[HSE06+D3] MgGeO3 (P21/m), +3.6% biaxial strain in the (001) plane: average volume per atom = 12.6 A^3/atom [lab value: unstrained MgGeO3 (C2/c): volume = 10.88 Å³/atom (293 K, diffraction)]
[DFT-r2SCAN] rhombohedral NbMoCuAl3 (R3m, rhombohedral): density ρ = 6.364 g/cm³, average nearest-neighbor distance ⟨d_NN⟩ = 2.568 angstrom, unit-cell parameter a = 5.078 angstrom, unit cell dimension c = 11.68 angstrom, average distance from the Mo site to its 16 nearest neighbors = 2.951 angstrom
[DFT-r2SCAN] Cd2GaBiO6 (R3), on the lattice of Cd2AlBiO6 (remark: without LO-TO splitting): top zone-centre optical mode = 689 cm⁻¹
[DFT-r2SCAN] monoclinic CaIn2O4 (P21/m, monoclinic): average distance from the In site to its 6 nearest neighbors = 2.186 angstrom
[optPBE-vdW] rhombohedral NaCa2InBr6 (R3, rhombohedral): formation enthalpy = -1.97 eV per atom
[r²SCAN+SOC] tetragonal KTlH2Br4 (I422, tetragonal): average volume per atom = 27.8 A^3/atom
[DFT-PBEsol] tetragonal Ga4PAs2Sb (P-42m, tetragonal): formation enthalpy = -0.25 eV per atom
[rigid-ion Morse (force field)] SrTiO3 (R-3), -1.5% biaxial strain in the (10-10) plane: strain-induced change in total energy = 4.373 meV atom⁻¹, mean in-plane stress σ_∥ (positive = tensile) = -3.467 GPa
[optB88-vdW] Mg3Y2Lu (P4/mmm): average DOS within approximately ±0.2 eV of the Fermi level = 1.244 states/eV per atom
[r²SCAN+D3(BJ)] triclinic Hf2TiSeS5 (P1, triclinic): formation enthalpy = -1.72 eV per atom
[DFT-PBEsol] triclinic CsLiTeBrCl5 (P1, triclinic): G_H = 4.28 GPa, E_VRH = 11.51 GPa, highest Γ-point phonon frequency of the simulation cell = 301.3 cm⁻¹, ΔH_mix relative to CsLiTeCl6 (P312) and CsLiTeBr6 (P312) = -0.974 meV atom⁻¹, Poisson's ratio (Hill) = 0.343, longitudinal sound speed in the polycrystalline material = 2.476 km/s
[revTPSS] rhombohedral SrSnS3 (R-3c, rhombohedral): calculated E_g = 0.53 eV
[DFT-HSE06] monoclinic SrZnPtO4 (P2/m, monoclinic): incompressibility = 115 GPa
[DFT-HSE06] orthorhombic Cs4Au2SbAs (Amm2, orthorhombic): incompressibility = 15 GPa
[rev-vdW-DF2] TiSnS2Se2 (P-3m1): lowest optical phonon frequency at Γ (imaginary shown as negative) = 28.06 cm⁻¹
[DSH] orthorhombic ScIn2N3 (Imm2, orthorhombic): calculated minimum vertical band gap = 2.361 eV